crystal & symmetry & system & theory & remark & ionization potential [eV] & experiment \\
\hline
AgInSeTe & R3m & (11-20)-oriented surface, 8.9 Å film & DFT-PBEsol & - & 5.10 & - \\
Al2GeTe & I-42d & (110)-oriented surface, 10.5 Å film & PBEsol+D3 & - & 4.81 & - \\
InGa2As2Sb & I-4m2 & (100)-oriented surface, 4.2 Å film & DFT-HSE06 & - & 5.25 & - \\
BaSiSe3 & C2/m & (001) surface, 10.7 Å film & DFT-PBEsol & - & 5.00 & - \\
RbBaBr3 & Pmmn & (100)-oriented surface, 7.3 Å film & DFT-r2SCAN & - & 5.66 & - \\
B3NPAs & Cm & (010)-oriented surface, 5.9 Å film & DFT-PBEsol & - & 5.64 & - \\
ordered In0.2Ga0.8As0.8Sb0.2 & Cm & (010)-oriented surface, 6.2 Å film & HISS & - & 5.50 & - \\
MgS2 & Pa-3 & (001) surface, 6.1 Å film & mTASK & - & 5.91 & - \\
CaZn2Sb2 & Amm2 & (110)-oriented surface, 12.2 Å film & DFT-r2SCAN & doubtful: the cells may differ in a second way, such as a distortion that only some of them made, so their differences needn't come from the stated change & 4.33 & - \\
Rb2CdF2Cl2 & I4/mmm & (100)-oriented surface, 6.9 Å film & DFT-HSE06 & - & 6.82 & - \\
Sn2Te5 & C2/m & (010)-oriented surface, 4.3 Å film & DFT-HSE06 & - & 5.30 & - \\
Sr2ScBiO6 & P21/c & (010)-oriented surface, 8.7 Å film & DFT-PBEsol & - & 5.96 & - \\
KHSeO3 & P-1 & (110)-oriented surface, 10.0 Å film & DFT (LDA) & - & 6.82 & - \\
BiInO3 & Pnma & (001)-oriented surface, 8.4 Å film & DFT-HSE06 & - & 5.93 & - \\
ordered CdS0.75Te0.25 & R3m & (11-20)-oriented surface, 10.6 Å film & BLYP+D3 & - & 4.96 & - \\
β-NaFeO2-type LiInS2 & - & (100)-oriented surface, 3.4 Å film & optB88-vdW & - & 6.33 & - \\
KSnH & P21/m & (010) surface, 13.7 Å film & r²SCAN+SOC & - & 2.88 & - \\
ZrS2 & R-3m & sheet, 2 layers & HSE06+D3 & - & 7.07 & ZrS2 (P-3m1): ionisation energy 6.9 eV (single crystal, (001) face, photoemission threshold) \\
ZrSSe & Pmn21 & two-dimensional crystal, 1 layer & rVV10 & - & 6.04 & - \\
CuAsSe2 & - & (100) film, about 8 Å thick (on the ordered crystal's own axes) & DFT-HSE06 & - & 5.33 & - \\
Ba2CaS3 & Immm & (100)-oriented surface, 6.4 Å film & DFT-PBEsol & - & 3.57 & - \\
orthorhombic GdCrO3 & - & (100)-oriented surface, 11.0 Å film & DFT-r2SCAN & not the ground state & 4.59 & - \\
CsScS2 & R3m & (11-20)-oriented surface, 9.6 Å film & MGGAC & - & 4.10 & - \\
InSbSe3 & Cmc21 & sheet, 2 layers & SCAN & - & 5.32 & - \\